Simulation summary

formula  symmetry  system  method  remark  result  measured
Zr2CuSb3  #115  -  GGA-PBE  -  density of states within about 0.4 eV of the Fermi level 0.590 states/eV per atom  -
Cu3Ba2LuO6  #123  (101) facet, 3.6 Å film  GGA-PBEsol  -  work function 3.99 eV  -
La6In8ICl  I4/m  -  MACE-MPA-0 (machine-learned potential)  -  bulk modulus 52 GPa  -
GaAl2As3  I-4m2  -  GGA-PBE  -  calculated smallest direct gap 1.260 eV  -
HfZrTi2Se8  Pmm2  In substituting for Ti (site 1 of 2), 1 in 4  revPBE  doubtful  net spin moment of the cell 0.097 μB; largest spin moment on one atom 0.025 μB  -
indium bismuthide  -  thin (100)-oriented layer, about 12 Å thick, with As for the outermost Bi  GGA-PBEsol  -  mean distance to the nearest neighbour 2.873 Å; height between the outermost atoms 9.329 Å; distance from a replaced site to the nearest atom of the rest of the film 2.719 Å  -
La2Si3N4O3  P-421m  (100) surface, 7.8 Å film  GGA-PBEsol  -  electron affinity 2.18 eV  -
CoTa2  #140  (101) facet, 3.9 Å film  GGA-PBE  -  density of states within about 0.2 eV of the Fermi level 1.305 states/eV per atom  -
L10 PtNi  -  -  GGA-PBEsol  doubtful: the average over energy may be far from the value at the Fermi level itself, and can even change the other way  density of states within about 0.4 eV of the Fermi level 1.441 states/eV per atom  -
Janus PtSSe  #156  nanosheet, 3 layers  rev-vdW-DF2  doubtful  electron affinity 5.61 eV  -
Ti  P6/mmm  -  GGA-PBEsol  -  volume 16.4 Å³ per atom  Ti (P63/mmc): volume = 17.66 Å³/atom (diffraction)
SnKP  #186  -  PBE0  -  calculated widest gap near the Fermi level 2.143 eV; calculated gap between filled and empty levels 2.143 eV  -